{"formula": "TlTe2", "sg": "I4/mmm", "xc": "r2SCAN+rVV10", "volume [Å³/atom]": 36.4}
{"formula": "hexagonal HfRuP", "xc": "r2SCAN", "volume [Å³/atom]": 14.9}
{"formula": "orthorhombic cesium palladium thallium arsenide (CsPdTlAs2)", "sg": "Cmcm, No. 63", "xc": "r2SCAN+rVV10", "volume [Å³/atom]": 29.1}
{"formula": "orthorhombic sodium aluminum arsenide (Na3Al2As3)", "sg": "Pmmn, No. 59", "xc": "r2SCAN", "volume [Å³/atom]": 22.2}
{"formula": "tetragonal potassium strontium tantalum oxide (KSrTa2O6)", "sg": "P4/mmm, No. 123", "xc": "r2SCAN+rVV10", "volume [Å³/atom]": 12.8}
{"formula": "rhombohedral Hg2Cd(TeO3)2", "sg": "R3, No. 146", "xc": "r2SCAN", "volume [Å³/atom]": 19.6}
{"formula": "tetragonal tungsten rhenium silicide (W2ReSi2)", "sg": "P4/mbm, No. 127", "xc": "r2SCAN", "volume [Å³/atom]": 14.0}
{"formula": "Ti3Mo2Ga3H", "sg": "C2/m", "xc": "r2SCAN", "volume [Å³/atom]": 14.0}
{"formula": "rhombohedral Sr2CaPd2 intermetallic", "sg": "R-3, No. 148", "xc": "r2SCAN", "volume [Å³/atom]": 29.3}
{"formula": "trigonal AlHSe", "sg": "P3m1, No. 156", "xc": "LDA", "volume [Å³/atom]": 19.8}
{"formula": "tetragonal UIrGa5 intermetallic", "sg": "P4/mmm, No. 123", "xc": "PBEsol", "volume [Å³/atom]": 17.6, "experiment": "volume 17.96 Å³/atom (diffraction)"}
{"formula": "tetragonal titanium technetium hydride (TiTcH)", "sg": "P4/mmm, No. 123", "xc": "r2SCAN", "volume [Å³/atom]": 10.9}